DFT results

Task: estimate the DFT (LDA) result for Ga8P5As3 [Pm].
Answer: effective mass of electrons 0.07 m0

Task: estimate the TASK result for cubic perovskite STO (under an applied pressure of 3 GPa).
Answer: effective mass of electrons 0.63 m0
Measurements on SrTiO3 (Pm-3m) find an electron mass of 1.5 mₑ (a cyclotron mass, at a low temperature, by quantum oscillations, on electron-doped single crystals).

Q: What does DFT-PBE give for K6ZnSe4 [P63mc, #186] (under an applied pressure of 1.5 GPa)?
A: The effective mass of electrons is 0.29 m0.

Q: What does PBE+D3(BJ) give for NbS2Cl2 [C2/m] (-1.2% uniaxial strain along [001]) (remark: doubtful)?
A: The effective mass of electrons is 2.29 m0.

Q: What does DFT-PBE give for NaLiNb2O6 [R3] (remark: doubtful)?
A: The effective mass of electrons is 1.57 m0.

Task: estimate the DFT-PBE result for dwornikite (H2NiSO5) (uniaxial [001] strain of -1%) (remark: doubtful).
Answer: effective mass of electrons 4.18 m0

Task: estimate the DFT-PBEsol result for ordered CaTi0.5Zr0.5O3 [P4/mmm, #123] (under an applied pressure of 8 GPa).
Answer: effective mass of electrons 0.55 m0

Task: estimate the DFT (LDA) result for ordered In0.5Ga0.375Al0.125N [Pm, #6].
Answer: effective mass of electrons 0.07 m0

Task: estimate the DFT (LDA) result for PbCl2 (lead(II) chloride) [P42/mnm, #136] (lattice parameters set to CaCl2 values).
Answer: effective mass of electrons 0.52 m0

Q: What does DFT-PBE give for TiSi5C6 [P3m1]?
A: The effective mass of electrons is 0.53 m0.

Task: estimate the DFT-PBEsol result for Cs3BrI2 [C2/m, #12].
Answer: effective mass of electrons 0.28 m0

Task: estimate the WC result for Cs3Bi (cesium bismuthide) [Fm-3m, #225] (lattice parameters set to Cs3Sb values).
Answer: effective mass of electrons 0.12 m0